Task: estimate the PBEsol result for TiSeS (P-3m1, trigonal).
Answer: density of states within about 0.4 eV of the Fermi level 0.291 states/eV per atom

Task: estimate the PBE+D3(BJ) result for TaZrTe2S2 (P2/m, monoclinic).
Answer: density of states within about 0.4 eV of the Fermi level 0.471 states/eV per atom and energy of mixing from TaZrS4 and TaZrTe4 in the P2/m structure 19.31 meV/atom

Task: estimate the PBE result for Ga (Cmce).
Answer: density of states within about 0.4 eV of the Fermi level 0.251 states/eV per atom

Q: What does optB88-vdW give for Ir2P (Fm-3m)?
A: The density of states within about 0.4 eV of the Fermi level is 0.341 states/eV per atom.

Task: estimate the PBEsol result for a zirconium-for-niobium substitution (Zr_Nb) in NbVN2 (P-6m2, hexagonal) (25% Zr) (remark: doubtful).
Answer: density of states within about 0.4 eV of the Fermi level 0.297 states/eV per atom

Task: estimate the WC result for Li2AgAl (F-43m, cubic).
Answer: density of states within about 0.4 eV of the Fermi level 0.329 states/eV per atom

Task: estimate the PBE result for a neutral zinc-on-aluminum antisite (Zn_Al) in ZnAl (R-3m, rhombohedral) (50-atom cell) (remark: doubtful: the k-mesh, or the interpolation on it, may be too coarse).
Answer: density of states within about 0.4 eV of the Fermi level 0.327 states/eV per atom

Task: estimate the r2SCAN result for C substituting for N (site 1 of 3) in TaNb4N5 (P-6m2) (1 in 20).
Answer: density of states within about 0.4 eV of the Fermi level 0.146 states/eV per atom

Task: estimate the PBE result for 211 MAX phase vanadium aluminium carbide.
Answer: density of states within about 0.4 eV of the Fermi level 0.566 states/eV per atom

Task: estimate the PW91 result for ordered Zr0.5Ti0.5Si0.5Ge0.5 (Pm, monoclinic).
Answer: density of states within about 0.4 eV of the Fermi level 0.411 states/eV per atom

Q: What does PBE give for Nb6AlAu (Pm-3, cubic) (remark: doubtful)?
A: The density of states within about 0.4 eV of the Fermi level is 1.284 states/eV per atom.

Task: estimate the LDA result for TiVZn6 (P4/mmm, tetragonal).
Answer: density of states within about 0.4 eV of the Fermi level 0.621 states/eV per atom

Task: estimate the optB88-vdW result for a sulfur-for-selenium substitution (S_Se) (site 2 of 4) in NbW3Se8 (P-6m2, hexagonal) (1 in 24).
Answer: density of states within about 0.4 eV of the Fermi level 0.234 states/eV per atom

Q: What does LDA give for ordered Hf0.5Ti0.5NbGe4 (C222, orthorhombic)?
A: The density of states within about 0.4 eV of the Fermi level is 0.350 states/eV per atom.

Q: What does LDA give for a neutral C vacancy (next to 1 Si and 3 Ta) in TaSiC2 (P63mc) (32-atom cell)?
A: The density of states within about 0.4 eV of the Fermi level is 0.350 states/eV per atom.

Task: estimate the r2SCAN result for V2HfMoO8 (Cmmm, orthorhombic).
Answer: density of states within about 0.4 eV of the Fermi level 0.397 states/eV per atom, spin polarisation near the Fermi level 99.73 % and largest spin moment on one atom 1.443 μB

Q: What does PW91 give for a 2D sheet of ordered Hf0.5Zr0.5VS4?
A: The density of states within about 0.4 eV of the Fermi level is 0.451 states/eV per atom, the spin polarisation near the Fermi level is 88.19 %, the largest spin moment on one atom is 1.213 μB and the energy of mixing from HfVS4 and ZrVS4 as such sheets is 0.143 meV/atom.

Task: estimate the PBE result for a tantalum-for-tungsten substitution (Ta_W) in WReO6 (Fm-3m, cubic) (1 in 4) (remark: doubtful).
Answer: density of states within about 0.4 eV of the Fermi level 0.142 states/eV per atom

Q: What does optB88-vdW give for LaCrGe3 (P63/mmc, hexagonal)?
A: The density of states within about 0.4 eV of the Fermi level is 0.397 states/eV per atom, the spin polarisation near the Fermi level is -20.31 % and the largest spin moment on one atom is 1.361 μB.
Experiment gives it an ordered moment of 1.22 μB (for Cr, by neutron diffraction).

Q: What does vdW-DF-C09 give for substitutional platinum (Pt_Ni) in hcp nickel (6.25% Pt)?
A: The density of states within about 0.4 eV of the Fermi level is 1.655 states/eV per atom, the spin polarisation near the Fermi level is -64.63 %, the net spin moment of the cell is 9.557 μB and the largest spin moment on one atom is 0.646 μB.

Q: What does LDA give for LaAuSb2 (P4/nmm)?
A: The density of states within about 0.4 eV of the Fermi level is 0.294 states/eV per atom.

Task: estimate the PBE result for SrAu5 (P6/mmm, hexagonal).
Answer: density of states within about 0.4 eV of the Fermi level 0.355 states/eV per atom

Task: estimate the PBE result for a neutral titanium vacancy (V_Ti) in ordered Zr0.5Ti0.5Si2 (Amm2, orthorhombic) (30-atom cell).
Answer: density of states within about 0.4 eV of the Fermi level 0.265 states/eV per atom

Task: estimate the r2SCAN result for O substituting for N (site 1 of 3) in Hf2Nb2CN3 (Pm) (under -0.75% of biaxial strain in the (001) plane ({0001} on the underlying hexagonal axes), 16.7% O).
Answer: density of states within about 0.4 eV of the Fermi level 0.246 states/eV per atom

Task: estimate the PBE result for a neutral N interstitial in W2B (I4/mcm) (under -2% of biaxial strain in the (001) plane, 24-atom cell).
Answer: density of states within about 0.4 eV of the Fermi level 0.521 states/eV per atom

Q: What does PBEsol give for a neutral rhodium-on-iridium antisite (Rh_Ir) (site 1 of 2) in Ir3Rh (I4/mmm, tetragonal) (32-atom cell)?
A: The density of states within about 0.4 eV of the Fermi level is 1.026 states/eV per atom.

Q: What does r²SCAN+SOC give for Sn substituting for In in In2Ga4P3Sb3 (Pmm2) (1 in 4) (remark: doubtful)?
A: The density of states within about 0.4 eV of the Fermi level is 0.155 states/eV per atom.

Task: estimate the PW91 result for AuGaO2 (P63/mmc, hexagonal).
Answer: density of states within about 0.4 eV of the Fermi level 0.066 states/eV per atom

Q: What does PBEsol give for TaVB4 (Immm, orthorhombic)?
A: The density of states within about 0.4 eV of the Fermi level is 0.387 states/eV per atom.

Q: What does r2SCAN give for hcp Au (P63/mmc) (remark: doubtful)?
A: The density of states within about 0.4 eV of the Fermi level is 0.256 states/eV per atom.

Task: estimate the PBE result for AgPd6AuSn4 (P-3m1, trigonal).
Answer: density of states within about 0.4 eV of the Fermi level 0.385 states/eV per atom

Task: estimate the r²SCAN+rVV10 result for NbSeTe (P-6m2, hexagonal) (remark: doubtful).
Answer: density of states within about 0.4 eV of the Fermi level 0.781 states/eV per atom